Computed values

hexagonal PbAg₃Y₃Si₂ (P6̄)
functional: PET-MAD-S 1.6 (machine-learned potential)
atomic volume: 21.5 Å3/atom

rock salt HfC
functional: PBEsol
atomic volume: 12.2 Å3/atom

rhombohedral ZnHgSe₂ (R3m)
functional: PBEsol
atomic volume: 25.6 Å3/atom

CoCu (P-6m2)
functional: PBEsol
atomic volume: 10.9 Å3/atom

monoclinic NbYO₄ (P2₁)
functional: PBEsol
atomic volume: 11.8 Å3/atom
lab value: NbYO4 (C2/c): volume 12.36 Å³/atom (diffraction)

orthorhombic AlGa₄P₅ (Imm2)
functional: r2SCAN+D3(BJ)
atomic volume: 20.1 Å3/atom

orthorhombic AlInN₂ (Pmc2₁)
functional: PBE
atomic volume: 13.1 Å3/atom

khatyrkite (CuAl₂)
functional: PBEsol
atomic volume: 14.5 Å3/atom
lab value: volume 14.96 Å³/atom (diffraction)